When Li4CdN2 in C2/m (-1.2% biaxial strain in the (0001) plane) is calculated with r2SCAN (remark: doubtful), the electron effective mass is 0.59 m_e.
When LuSc$_{5}$Se$_{4}$S$_{4}$ in P-1, triclinic is calculated with r2SCAN, the density of states within about 0.4 eV of the Fermi level is 0.308 states/eV per atom.
We ran PET-MAD-S 1.6 (machine-learned potential) on PbMg7S6Se2 in P3m1 (remark: without LO-TO splitting) and found that its highest zone-center phonon is 387 cm-1.
We ran PBEsol on TaOsAgO$_{6}$ in P312, trigonal and found that its density of states within about 0.2 eV of the Fermi level is 0.452 states/eV per atom, its spin polarisation near the Fermi level is 29.87 % and its largest spin moment on one atom is 1.223 μB.
We ran HSE06 on Ag$_{3}$In$_{2}$ in P-3m1, trigonal and found that its formation energy is -0.03 eV/atom.
Experiment gives Ca2FeO3Cl (P4/nmm) an ordered moment of 3.89 μB (for Fe, at 4 K, by neutron diffraction, on a powder). When Ca$_{2}$FeO$_{3}$Cl in P4/nmm, tetragonal is calculated with rev-vdW-DF2, the density of states within about 0.4 eV of the Fermi level is 0.413 states/eV per atom, the spin polarisation near the Fermi level is -69.25 % and the largest spin moment on one atom is 3.377 μB.
We ran SevenNet-0 (machine-learned potential) on FeNiHf$_{2}$O$_{6}$ in R3, rhombohedral and found that its elastic constant C44 is 22.01 GPa, its Poisson's ratio (Hill average) is 0.393, its longitudinal speed of sound in a polycrystal is 4.530 km/s, its transverse speed of sound in a polycrystal is 1.901 km/s and its elastic Debye temperature is 280.6 K.
Experimentally, Bi2OS2 (P4/nmm) has a band gap of 0.99 eV (tetragonal layered, CeOBiS2 type, powder, diffuse reflectance). We ran DD-r2SCANH on Bi$_{2}$OS$_{2}$ in P4/nmm, tetragonal and found that its computed smallest direct gap is 1.315 eV.
When La$_{2}$Ir$_{4}$GaSn$_{3}$ in P-4m2, tetragonal is calculated with HSE06, the computed band gap is 0.00 eV.
When Ti$_{5}$Co$_{2}$ in C2/c, monoclinic (P = 5 GPa) is calculated with HSE06 (remark: doubtful: the cell's symmetry or starting geometry may have kept it from a lower structure), the density of states within about 0.4 eV of the Fermi level is 0.465 states/eV per atom.
We ran PET-MAD-S 1.6+D3(BJ) (machine-learned potential) on demicheleite-(Br) (BiSBr) (biaxially strained by +3.6% in the (010) plane) and found that its energy relative to the unstrained cell is 8.020 meV/atom and its mean in-plane stress, positive in tension is 1.151 GPa.
When Ba$_{2}$Pd$_{3}$O$_{5}$ in Cmmm, orthorhombic (P = 20 GPa) is calculated with MACE-MPA-0 (machine-learned potential), the volume is 13.7 Å³/atom.
We ran PET-OMat-S (machine-learned potential) on V2Fe3Ni3 in Pmmm (remark: without LO-TO splitting) and found that its highest zone-center phonon is 273 cm-1.
We ran HSE06 on K$_{2}$AgAuS$_{2}$ in Pmmn, orthorhombic and found that its computed band gap is 0.67 eV.
When Zr$_{3}$MoSe$_{6}$ in R-3, rhombohedral is calculated with HSE06, the largest spin moment on one atom is 1.756 μB.
We ran SevenNet-0+D3(BJ) (machine-learned potential) on C$_{18}$H$_{8}$N$_{4}$O$_{2}$ in C2/m, monoclinic (+2% uniaxial strain parallel to [100]) and found that its energy relative to the unstrained cell is 0.050 meV/atom and its uniaxial stress, positive in tension is 0.056 GPa.